Computed values

r2SCAN gives La3Ni2N6 (space group I4/mmm) (at 6 GPa) an average volume per atom of 13 Å3/atom.

rVV10 gives tetragonal URh2Ge2 (space group I4/mmm, no. 139) an average volume per atom of 18 Å3/atom.

In the lab, unstrained AlAs (F-43m) shows a volume of 22.67 Å³/atom (diffraction). TPSS gives NiAs-type aluminum arsenide (space group P63/mmc, no. 194) (+1% uniaxial strain along [0001]) an average volume per atom of 18 Å3/atom.

PBEsol predicts that rhombohedral PbCd3S3Se (space group R3m, no. 160) (at 2 GPa) has an average volume per atom of 27 Å3/atom.

PBEsol predicts that rhombohedral Sc4CoAg2Ga (space group R-3m, no. 166) has an average volume per atom of 18 Å3/atom.

optB88-vdW gives rhombohedral ordered Cd0.5Zn0.5Te (space group R3m, no. 160) an average volume per atom of 33 Å3/atom.

HSE06 gives monoclinic Ti3Pt2NiSi3 (space group Cm, no. 8) an average volume per atom of 16 Å3/atom.

r2SCAN gives pyrochlore Bi2Os2O7 an average volume per atom of 13 Å3/atom.

PET-OMat-S (machine-learned potential) predicts that cubic Na3CaYTe4 (space group P-43m, no. 215) has an average volume per atom of 39 Å3/atom.

Measurements on PtB (P63/mmc) find a volume of 9.91 Å³/atom (diffraction). PBEsol predicts that PtB (space group Cmcm) has an average volume per atom of 11 Å3/atom.

Experimentally, Pb2P2O7 (P-1) has a volume of 13.86 Å³/atom (diffraction). PBEsol gives monoclinic Pb2P2O7 (lead pyrophosphate) (space group C2/m, no. 12) an average volume per atom of 15 Å3/atom.

r2SCAN gives rhombohedral CdPbCl6 (space group R-3, no. 148) an average volume per atom of 26 Å3/atom.

rev-vdW-DF2 predicts that monoclinic SbTeSe4 (space group C2/m, no. 12) (R-3m order) has an average volume per atom of 27 Å3/atom.

AM05 gives orthorhombic Ir5Co (space group Amm2, no. 38) (spins parallel) an average volume per atom of 13 Å3/atom.

SevenNet-0 (machine-learned potential) gives Sc6RuSe2 (space group P-62m) an average volume per atom of 20 Å3/atom.

PBEsol predicts that Au4Ga3Bi3 (space group P3m1) (-0.5% biaxial strain in the (0001) plane) has an average volume per atom of 23 Å3/atom.

OFR2 gives ZrRhGa (space group P63/mmc) an average volume per atom of 16 Å3/atom.

In experiments on unstrained Pd2Si (P-62m), the volume is 13.94 Å³/atom (diffraction). r2SCAN gives Fe2P-type palladium silicide (-1.5% uniaxial strain along [11-20]) an average volume per atom of 14 Å3/atom.

SevenNet-l3i5 (machine-learned potential) predicts that trigonal Nb2Co4Al3 (space group P-3m1, no. 164) has an average volume per atom of 13 Å3/atom.

SevenNet-l3i5 (machine-learned potential) predicts that TaVIr2 (space group I4mm) has an average volume per atom of 15 Å3/atom.

rVV10 gives trigonal ordered NbS0.5Se0.5Te (space group P3m1, no. 156) (+1% biaxial strain in the (0001) plane) an average volume per atom of 25 Å3/atom.

HSE06 predicts that orthorhombic LaY2O4 (space group Cmcm, no. 63) (+1.5% biaxial strain in the (001) plane) has an average volume per atom of 15 Å3/atom.

PBEsol predicts that IrIn2 (space group Fddd) (+1.5% biaxial strain in the (001) plane) has an average volume per atom of 20 Å3/atom.

TM predicts that orthorhombic WCu3 (space group Immm, no. 71) has an average volume per atom of 12 Å3/atom.

r2SCAN gives stannite-type Cu2CdGeTe4 (-1% uniaxial strain along [001]) an average volume per atom of 29 Å3/atom.

MACE-MPA-0 (machine-learned potential) predicts that tetragonal Y6Cu4AgAu (space group I4/mmm, no. 139) has an average volume per atom of 22 Å3/atom.

PET-OMat-S (machine-learned potential) predicts that trigonal Cr6O (space group P-31m, no. 162) has an average volume per atom of 18 Å3/atom.

rVV10 predicts that PtV2S6 (space group C2/m) (at 1.5 GPa) has an average volume per atom of 18 Å3/atom.

r2SCAN predicts that orthorhombic HfZr6In (space group Amm2, no. 38) (-1.6% uniaxial strain along [001]) has an average volume per atom of 23 Å3/atom.

PET-OMAD-S (machine-learned potential) gives rhombohedral ordered Sn0.2Ge0.8S0.6Te0.4 (space group R3m, no. 160) (+0.8% biaxial strain in the (0001) plane) an average volume per atom of 23 Å3/atom.

r2SCAN gives tetragonal In3CuO (space group P4/mbm, no. 127) an average volume per atom of 19 Å3/atom.

MS-PBEl predicts that tetragonal Na5CoSeO2 (space group P4/mmm, no. 123) has an average volume per atom of 20 Å3/atom.